Computed values

We ran r²SCAN on InGa5As3Sb3 [P3m1] and found that its calculated energy gap is 0.00 eV.
We ran PBEsol on HfSiO4 [I41/amd] (+1% biaxial strain in the (100) plane) (remark: without LO-TO splitting) and found that its highest-frequency Γ mode without LO–TO splitting is 985 cm⁻¹. In experiments on unstrained HfSiO4 (I41/amd), the highest zone-centre phonon is 1018 cm⁻¹ (Raman spectroscopy).
When wurtzite CdO (+3% biaxial strain in the (10-10) plane) is calculated with vdW-DF3-opt2, the atomic volume is 16.8 Å³ per atom. When unstrained CdO (Fm-3m) is measured, the volume is 12.94 Å³/atom (diffraction).
We ran PET-OMat-S (machine-learned potential) on MgIn2SnN4 [I-42m] and found that its c44 is 86.56 GPa, its Hill-averaged Poisson ratio is 0.284, its aggregate compressional wave velocity V_P is 5.818 km/s, its S-wave velocity of the polycrystalline material is 3.195 km/s and its Debye temperature (elastic) is 427.9 K.
When W2OF8 [C2/m] is calculated with vdW-DF-C09 (remark: doubtful: the cells may be in different spin or electronic states, so their differences needn't come from the stated change), the ΔH_f is -2.59 eV per atom.
When SrWO4 [P2/c] is calculated with PBEsol, the theoretical density is 6.706 g/cm³, the avg. NN distance r_NN is 1.946 angstrom, the a is 5.407 angstrom, the b-axis length is 5.790 angstrom, the lattice parameter c is 5.331 angstrom and the β angle of the conventional unit cell is 95.42 degrees. In the lab, SrWO4 (scheelite, I41/a) shows a density of 6.354 g/cm³.
When MgCuAl [Cmcm] is calculated with PET-OMAD-S (machine-learned potential), the bulk modulus B is 73 GPa.
We ran r²SCAN+rVV10+SOC on ordered ZnS0.25Se0.5Te0.25 [I-42m] and found that its atomic volume is 22.9 Å³ per atom.
When ordered K0.5Li2.5H2At [C222] is calculated with PET-MAD-S 1.6 (machine-learned potential) (remark: without LO-TO splitting), the highest-frequency Γ mode without LO–TO splitting is 926 cm⁻¹.
We ran PBEsol on BaLiMg2 [P4/mmm] and found that its ΔH_f is 0.14 eV per atom.
We ran r²SCAN on CoB [Pnma] (-0.8% biaxial strain in the (001) plane) and found that its longest center-to-vertex distance in the B coordination polyhedron is 2.111 angstrom and its perpendicular strain ε_⊥ along the (001) normal is 0.676 %.
We ran r²SCAN on RbH2SI [Pmma] and found that its reciprocal of the direction-averaged inverse hole effective mass is 1.569 mₑ and its ω_max(Γ) of the simulation cell is 2538 cm⁻¹.
When LaIrH6 [R-3m] (-1.2% biaxial strain in the (11-20) plane) is calculated with HISS, the calculated energy gap is 4.00 eV.
We ran PET-MAD-S 1.6 (machine-learned potential) on ordered Rb0.5Cs0.5ZnAs0.25P0.75 [Cm] and found that its S-wave velocity of the polycrystalline material is 2.489 km/s and its Debye temperature (elastic) is 271.1 K.
We ran PET-MAD-S 1.6 (machine-learned potential) on CuAl2S3Br [Cm] and found that its atomic volume is 21.4 Å³ per atom.
We ran PBEsol on Sc5InN6 [Pmmm] and found that its bulk modulus B is 207 GPa.
When B7N5As2 [I-4m2] is calculated with PBEsol, the calculated energy gap is 0.00 eV.
When ordered ZrWAl0.75Ga0.25 [Amm2] is calculated with HSE06, the calculated energy gap is 0.00 eV.
When α-N [Pa-3] is calculated with rev-vdW-DF2, the calculated energy gap is 7.33 eV. Experiment gives N2 (Pa-3) an optical gap of 8.5 eV (film, 6 K, VUV absorption).
We ran HSE06 on ZrSi2C3 [Imm2] and found that its ΔH_f is -0.10 eV per atom.
We ran PBEsol on Ta4AgPd5 [Cmmm] and found that its lowest optical phonon frequency at Γ (imaginary shown as negative) is 75.88 cm⁻¹.
When AgSrCO3F [P-6m2] is calculated with r²SCAN (remark: doubtful), the reciprocal of the direction-averaged inverse hole effective mass is 1.949 mₑ.
We ran r²SCAN+rVV10 on HfMo2Se2Te4 [P-6m2] and found that its theoretical density is 7.258 g/cm³, its avg. NN distance r_NN is 2.708 angstrom, its a is 3.582 angstrom, its lattice parameter c is 21.38 angstrom and its mean distance between the hafnium site and the 6 closest atoms is 2.666 angstrom.
When Zr2InMg [P4/mmm] is calculated with HSE06, the atomic volume is 22.2 Å³ per atom.
We ran LDA on TaNbWSi6 [Fmm2] and found that its atomic volume is 13.8 Å³ per atom.
We ran PET-OMat-S (machine-learned potential) on MnGe [P6/mmm] (on the lattice of MnSn) (remark: without LO-TO splitting) and found that its highest-frequency Γ mode without LO–TO splitting is 218 cm⁻¹.
When SrMgSeTe [R3m] is calculated with WC, the calculated energy gap is 1.70 eV.
When Mg2RuGa3 [R-3m] is calculated with HSE12, the calculated energy gap is 0.00 eV.
When zinc-blende ZnS [F-43m] (-3% uniaxial strain along [001]) is calculated with PBEsol+D3(BJ), the atomic volume is 18.6 Å³ per atom. In experiments on unstrained ZnS (F-43m), the volume is 19.84 Å³/atom (diffraction).
When CsKPdH2 [I4mm] is calculated with PET-OMAD-S (machine-learned potential), the ΔH_f is -0.23 eV per atom.
When MoN2 [P-6m2] (-2% biaxial strain in the (0001) plane) is calculated with B1WC, the strain energy per atom is 17.83 meV atom⁻¹ and the average of the two in-plane principal stresses (tension taken as positive) is -15.45 GPa.
We ran WC on Y2PtAg [Fm-3m] and found that its ΔH_f is -0.79 eV per atom.